At the GGA-PBEsol level, RbCd4P3 (R-3m) (on the lattice of KCd4P3) shows a wavenumber of the lowest-lying optical phonon at the Brillouin zone centre (negative if imaginary) of 39.92 1/cm.

According to SevenNet-l3i5 (machine-learned potential), La2ScAlO6 (P4/mmm) has a mean atomic volume of 12.3 Å³ per atom.

At the GGA-PBEsol level, AgCu2Sn (F-43m) (on the lattice of AgCu2Ga) shows an electronic density of states near the Fermi level (within about 0.2 eV) of 0.197 states/eV per atom and an average electron speed at the Fermi level of 13.21 10⁵ m/s.

At the rev-vdW-DF2 level, CdI2-type FeBr2 (P-3m1) (on the lattice of CoBr2) shows a mean distance to the closest neighbouring atom of 2.598 Å and an average of the 6 shortest interatomic distances from the Fe site of 2.598 Å.

According to GGA-PBE, CrMnCl6 (R3) has an electronic density of states near the Fermi level (within about 0.2 eV) of 0.670 states/eV per atom, a DOS spin polarization near E_F of 100 % and a largest local magnetic moment (spin contribution) of 3.877 μ_B.

According to SevenNet-0 (machine-learned potential), La3NbO7 (Cmmm) has a compression modulus of 134 GPa.

According to r2SCAN+D3(BJ), SnPt2Se6 (P-3m1) (+2% biaxial strain in the (0001) plane) has a cell parameter a of 3.833 Å, a unit-cell parameter c of 16.18 Å, a ρ of 7.926 g/cm³, a mean distance to the closest neighbouring atom of 2.596 Å, a minimum first-shell distance around Se of 2.534 Å and a maximum distance from Se to its first-shell neighbors of 2.716 Å.

According to rigid-ion Morse (force field), cubic STO (Pm-3m) (-1% biaxial strain in the (111) plane) has a wavenumber of the lowest-lying optical phonon at the Brillouin zone centre (negative if imaginary) of 167.8 1/cm.

According to rVV10, Ge3SiC2 (P3m1) (at 1 GPa) has an electronic density of states near the Fermi level (within about 0.2 eV) of 0.304 states/eV per atom.

According to DFT-LDA, FeCoB2 (Amm2) (+2% uniaxial strain along [100], other dimensions held) has an electronic density of states near the Fermi level (within about 0.2 eV) of 0.701 states/eV per atom, an average electron speed at the Fermi level of 1.921 10⁵ m/s, a DOS spin polarization near E_F of -35.56 % and a largest local magnetic moment (spin contribution) of 0.837 μ_B.

According to GGA-PBE, IrRh2Al (P4/mmm) (on the lattice of IrCo2Al) has a theoretical energy band gap of 0.00 eV.

At the r²SCAN level, AlB5P6 (P-62m) shows a theoretical energy band gap of 0.53 eV.

At the GGA-PBEsol level, ordered Zr0.25Hf0.75Si (Pmmm) shows a ρ of 8.960 g/cm³, a mean distance to the closest neighbouring atom of 2.713 Å, a cell parameter a of 3.861 Å, a unit-cell parameter b of 4.639 Å, a unit-cell parameter c of 7.646 Å and a mean first-shell distance at the Hf site of 2.906 Å.

According to GGA-PBE, orthorhombic tridymite (SiO2) (C2221) (+1% uniaxial strain along [001]) has a theoretical smallest direct gap of 5.568 eV. In the lab, unstrained SiO2 (P42/mnm) shows an optical gap of 8.75 eV (single crystal, 290 K, optical absorption threshold).

According to DFT-LDA, GaYN2 (P4/mmm) has an average electron speed at the Fermi level of 3.267 10⁵ m/s.

According to GGA-PBE, Al3Te4 (Fd-3m) (on the lattice of Ga3Te4) has an electronic density of states near the Fermi level (within about 0.4 eV) of 0.293 states/eV per atom.